DFT results

CsGd(SeO4)2 (P-3) / DFT-r2SCAN / volume 19.5 Å³/atom
rubidium ytterbium bromide Rb2YbBr4 (I4/mmm) / r²SCAN+rVV10 / volume 38.0 Å³/atom
La8RuRh2Pd intermetallic (P2/m) / DFT-r2SCAN / volume 33.3 Å³/atom
SrMgSn intermetallic (P6_3mc) / DFT-r2SCAN / volume 29.8 Å³/atom; vs observed: SrMgSn (Pnma): volume = 29.35 Å³/atom (diffraction)
rubidium praseodymium samarium oxide Rb3Pr2SmO6 (C2/m) / DFT-r2SCAN / volume 18.9 Å³/atom
ZrAgSn intermetallic (P6_3mc) / DFT-r2SCAN / volume 20.7 Å³/atom
Rb2RaCd2O4 (C2/m) / DFT-r2SCAN / volume 21.8 Å³/atom
NiAuIn2 intermetallic (Imm2) / DFT-r2SCAN / volume 18.7 Å³/atom
VRh2Pt intermetallic (P4/mmm) / DFT-r2SCAN / volume 13.8 Å³/atom
C4H8F4MoN2O4Zn (P3_121) / r²SCAN+rVV10 / volume 9.9 Å³/atom; vs observed: volume = 10.32 Å³/atom (153 K, diffraction)
radium cobalt fluoride Ra2CoF6 (I4/mmm) / r²SCAN+U / volume 16.0 Å³/atom
strontium zirconium ruthenium oxide SrZrRuO6 (P-31c) / DFT-r2SCAN / volume 14.5 Å³/atom
Rb2Ga(IO3)6 (R-3) / DFT-r2SCAN / volume 15.8 Å³/atom
Ba2LaIn2Bi4 intermetallic (C2/m) / r²SCAN+rVV10 / volume 36.5 Å³/atom
barium aluminum protactinium sulfide Ba2AlPaS6 (Fm-3m) / r²SCAN+rVV10 / volume 24.5 Å³/atom
Sc6Rh7Al16 intermetallic (Fm-3m) / DFT-r2SCAN / volume 16.0 Å³/atom